C4H10N4O2 [P21/c] by r2SCAN+D3(BJ) -> electron effective mass 2.59 m_0
ErPdBi [F-43m] by DFT-r2SCAN -> average DOS within approximately ±0.2 eV of the Fermi level 2.560 states/eV per atom, avg. Fermi velocity vF 0.431 10⁵ m/s, spin polarisation near the Fermi level -95.73 %, largest on-site spin moment 2.820 μB
1T-niobium diselenide by DFT (LDA) (remark: doubtful: it includes the strain energy of another functional's geometry) -> heat of formation -0.85 eV/atom
K4BeAsP [R3m] by rSCAN (remark: doubtful) -> direction-averaged hole mass mh (harmonic mean) 2.759 m_0
cinnabar-type mercury selenide [P3221] by PET-MAD-S 1.6+D3(BJ) (machine-learned potential) -> volume 26.7 Å^3/atom [expt.: HgSe (F-43m): volume = 27.98 Å³/atom (diffraction)]
W6InSn [Pm-3] by DFT-PBEsol -> heat of formation 0.35 eV/atom
TlOI [Pmmn] by DFT (LDA) -> compression modulus 41 GPa
Nb4Mo3Ru2 [P-3m1] by PET-OMat-S (machine-learned potential) -> min. optical phonon freq. at Γ (imag. as negative) 120.5 cm^-1
Hf2Co2Cu [P4/mbm], on the lattice of Hf2Co2Au by DFT-r2SCAN -> compression modulus 134 GPa
VSn2Se6 [C2/m] by MS-PBEl -> magnetic moment per atom 0.12 μB per atom
ordered Hf0.5Ti0.5Au [C2/m], uniaxially strained by +3.6% along [100] by DFT-HSE06 -> average DOS within approximately ±0.2 eV of the Fermi level 0.313 states/eV per atom, spin polarisation near the Fermi level 1.92 %, largest on-site spin moment 1.306 μB
Sr3As2 [Immm] by HISS (remark: doubtful: it includes the strain energy of another functional's geometry) -> relative energy vs. the P-3m1 polymorph 64.16 meV/atom
TeSO4 [C2/c] by DFT-r2SCAN -> direction-averaged hole mass mh (harmonic mean) 2.385 m_0
KLaI4 [P4/mmm] by BEEF-vdW -> min. optical phonon freq. at Γ (imag. as negative) 20.05 cm^-1
CIN [R3m], at 1 GPa by HSE06+D3 -> theoretical electronic band gap 5.57 eV
DyMoO4 [I41/amd] by MACE-MPA-0 (machine-learned potential) -> G_Hill 23.06 GPa, Hill-averaged Young's modulus 64.95 GPa, stiffness matrix element C11 128.6 GPa, stiffness matrix element C12 112.5 GPa, stiffness matrix element C13 85.41 GPa, stiffness matrix element C33 266.1 GPa
MgCu2SiSSe3 [Cm] by DFT-HSE06 -> shortest center-to-vertex distance in the Cu coordination polyhedron 2.306 Å, longest Cu–neighbour distance in the first coordination sphere 2.449 Å
Pb2Mo2NO5 [P4/mmm] by DFT-r2SCAN -> heat of formation -1.47 eV/atom
MgTaRu2 [Fm-3m] by PBEsol+DMFT -> theoretical electronic band gap 0.00 eV
Hf3TiC2S2 [P-3m1], under biaxial strain of +2.4% in the (0001) plane, other dimensions fixed by OFR2 (remark: doubtful: the average over energy may be far from the value at the Fermi level itself, and can even change the other way) -> average DOS within approximately ±0.4 eV of the Fermi level 0.254 states/eV per atom
TiAl4 [I4/m] by WC -> average DOS within approximately ±0.2 eV of the Fermi level 0.652 states/eV per atom
LaGa2 [P6/mmm], in the unit cell of CaGa2 by MGGAC -> average DOS within approximately ±0.2 eV of the Fermi level 0.594 states/eV per atom, avg. Fermi velocity vF 4.614 10⁵ m/s
Al5As4Sb [Imm2] by vdW-DF-cx -> direction-averaged hole mass mh (harmonic mean) 0.338 m_0
Zr2Ni7 [C2/m] by OFR2 -> average DOS within approximately ±0.2 eV of the Fermi level 0.854 states/eV per atom
ScMnNi4 [F-43m] by DFT (LDA) -> average DOS within approximately ±0.2 eV of the Fermi level 0.910 states/eV per atom, spin polarisation near the Fermi level -40.86 %, largest on-site spin moment 3.540 μB
Ti3NbCo2 [P4/mmm] by DFT-HSE06 (remark: without LO-TO splitting) -> highest phonon wavenumber at q = 0 (without LO–TO splitting) 329 cm^-1
Na2HgSiSSe3 [Cm] by DFT-HSE06 -> average Na-site bond length (4 nearest neighbors) 2.922 Å
C6H5NO3 [P21/m], at 1 GPa by rVV10 -> theoretical electronic band gap 2.39 eV
Ru4AgGa5 [P4/mmm] by r2SCAN+SOC -> volume 14.1 Å^3/atom
Na2HfF6 (sodium hexafluorohafnate) [Immm] by DFT-PBEsol -> electron effective mass 4.00 m_0
LaMn2SiN [Cmcm], uniaxially strained by -0.75% along [100] by DFT-r2SCAN -> longest N–neighbour distance in the first coordination sphere 1.927 Å, mean strain normal to the load axis 0.205 %
BaCoC2O6 [R-3m], antiferromagnetic order between adjacent (10-11) planes by DFT-HSE06 -> largest on-site spin moment 2.715 μB